crystal & symmetry & system & experiment & method & remark & result \\
\hline
TaGe & Fm-3m & - & - & r2SCAN & - & volume 17.9 Å^3/atom \\
Cd$_3$Mg$_2$SSe$_4$ & R3m & - & - & PBEsol & - & average electron effective mass 0.11 m_0 \\
GeN3Cl & P21/m & - & - & PBEsol & - & theoretical band gap 2.90 eV \\
Ti3SeO5 & P31m & - & - & LDA & doubtful & average electron effective mass 1.77 m_0 \\
Ag$_3$CoZn$_4$ & P4/mmm & - & - & HISS+SOC & - & density of electronic states g(E) within roughly 0.2 eV on either side of the Fermi level 0.216 states/eV per atom \\
AgF$_5$Fr & C2/m & (010) plane strained biaxially by +2% & - & HSE06 & - & theoretical band gap 0.00 eV \\
Rb2I2BrCl3 & R3m & - & - & PET-MAD-S 1.6 (machine-learned potential) & - & compression modulus 12 GPa \\
InLuO$_8$Sb$_2$ & Cm & - & - & HSE06 & - & theoretical minimum direct band gap 3.643 eV \\
Pd$_{10}$TaV & C2/m & - & - & r2SCAN & - & density of electronic states g(E) within roughly 0.4 eV on either side of the Fermi level 0.698 states/eV per atom; spin polarisation near the Fermi level 24.24 %; largest local magnetic moment (spin contribution) 1.760 μ_B \\
AsGeK & P3m1 & - & - & sX-LDA & - & theoretical minimum direct band gap 0.521 eV \\
NbTa2Mo & F-43m & on the lattice of NbW2Mo & - & PBEsol & - & resistivity ρ at 300 K 7.7 uOhm cm \\
La2PtSi3 & Imm2 & - & - & BLYP & - & density of electronic states g(E) within roughly 0.2 eV on either side of the Fermi level 0.428 states/eV per atom \\
L12 Pt3In & Pm-3m & +2.25% uniaxial strain along [111] & unstrained Pt3In (Pm-3m): volume 15.86 Å³/atom (diffraction) & SCAN+rVV10 & - & volume 15.7 Å^3/atom \\
AlC$_4$Hf$_2$Zr & Pmmm & - & - & vdW-DF2 & - & theoretical band gap 0.00 eV \\
CuNb & P6$_3$/mmc & - & - & PET-MAD-S 1.6 (machine-learned potential) & doubtful: it relaxed to a cell whose proportions differ from the given one's by over 8% & lowest optical phonon frequency at Γ (imaginary shown as negative) 129.8 cm^-1 \\
MoSi$_2$Ti$_3$ & Fmm2 & +2% strain along the [010] axis, no transverse cell relaxation & - & PBEsol & - & density of electronic states g(E) within roughly 0.2 eV on either side of the Fermi level 0.792 states/eV per atom; strain energy E$_s$ 6.144 meV atom⁻¹; uniaxial normal stress (compression negative) 6.381 GPa \\